First-principles data

crystal, space group, system, expt., theory, remark, result
hexagonal WSbBr, P6̄m2, -, -, rev-vdW-DF2, -, volume 22 Å³ per atom
K2Na3Br5, I4/mmm, -, -, PET-MAD-S 1.6 (machine-learned potential), -, bulk modulus B 19 GPa
vanadium(III) chloride, -, two-dimensional structure, -, PBEsol, -, magnetic moment per atom 0.5 Bohr magnetons per atom
rhombohedral Rb₃InO₂, R3̄c, -, -, PBEsol+U, doubtful: the gap is so narrow that the bands may be crossed or inverted, calculated smallest direct gap 0.177 eV
monoclinic W₃MoS₂Te₆, Pm, "-3.6% uniaxial strain along [100], other dimensions held", -, r2SCAN+D3(BJ), -, ⟨dNN⟩ 2.572 Å; shortest bond length from W to its first coordination sphere 2.391 Å; longest W–X distance (X = first-shell neighbor) 2.803 Å
NbMo3S4Se4, P3m1, -, -, LDA, doubtful: it includes the strain energy of another functional's geometry, enthalpy of formation -0.9 eV atom⁻¹
rhombohedral La₂PbTiO₆, R3̄, -, -, LDA, doubtful, harmonic mean of the directional hole effective masses 0.819 mₑ
hexagonal InGaAlSb₃, P6₃mc, -, -, PBEsol, -, bulk modulus B 48 GPa
orthorhombic TaNbCN, Pmm2, -, -, r2SCAN, -, density of electronic states g(E) within roughly 0.4 eV on either side of the Fermi level 0.488 states/eV per atom
orthorhombic GaAl₄P₅, Imm2, -0.5% uniaxial strain along [010], -, GFN1-xTB (tight binding), -, volume 22 Å³ per atom
hexagonal NbReMo₂S₈, P6̄m2, -, -, rVV10, -, enthalpy of formation -0.9 eV atom⁻¹
Lu2TaPO8, Cm, -, -, PBE, -, volume 12 Å³ per atom
orthorhombic Ti₃VSi₄, Pmmm, -, -, r2SCAN, -, density of electronic states g(E) within roughly 0.2 eV on either side of the Fermi level 0.586 states/eV per atom
hexagonal NbW₃S₈, P6̄m2, -1% uniaxial strain along [0001], -, PBE+D3(BJ), -, volume 18 Å³ per atom
monoclinic Cd₃In₂GeO₈, Cm, "+2.25% biaxial strain in the (001) plane, other dimensions held", -, PBE, -, half-trace of the in-plane stress tensor (compression negative) 5.582 GPa
CuFCl, F-43m, -, -, PBE+U, -, density of electronic states g(E) within roughly 0.2 eV on either side of the Fermi level 1.409 states/eV per atom; mean carrier speed at the Fermi energy 0.828 10⁵ m/s; spin polarization near EF -99.90 %; largest local spin magnetic moment μ_spin 0.465 μB
orthorhombic SnHgSeTe, Pmm2, -, -, PET-MAD-S 1.6 (machine-learned potential), without LO-TO splitting, highest phonon wavenumber at q = 0 (without LO–TO splitting) 142 cm⁻¹
Zr3Mo3GaSn, R3, +2.25% uniaxial strain along [1-100], -, MACE-MPA-0 (machine-learned potential), -, volume 19 Å³ per atom
Hf3Zr2N5, R-3m, -, -, r2SCAN, -, density of electronic states g(E) within roughly 0.2 eV on either side of the Fermi level 0.319 states/eV per atom
tetragonal BaCa₃Al₂Nb₂O₁₂, I4mm, -, -, PBEsol, doubtful, me* 0.40 mₑ
hexagonal-diamond germanium, P6₃/mmc, +3.6% biaxial strain in the (10-10) plane, "unstrained Ge (4-layer polytype, P63/mmc): highest zone-centre phonon = 299 cm⁻¹ (powder, Raman)", PBE, without LO-TO splitting, highest phonon wavenumber at q = 0 (without LO–TO splitting) 264 cm⁻¹
rhombohedral Sn₅C₄Ge, R3m, -, -, AM05, -, volume 19 Å³ per atom
orthorhombic iron diselenide, -, -, band gap = 1.0 eV (orthorhombic), GW (G₀W₀@PBE), "doubtful: the k-points may have missed a band edge, or a crossing of bands", calculated band-gap energy 0.6 eV
rock-salt indium nitride, -, -, InN (phase not stated): band gap = 0.7 eV (typical value), SCAN, -, calculated band-gap energy 0.4 eV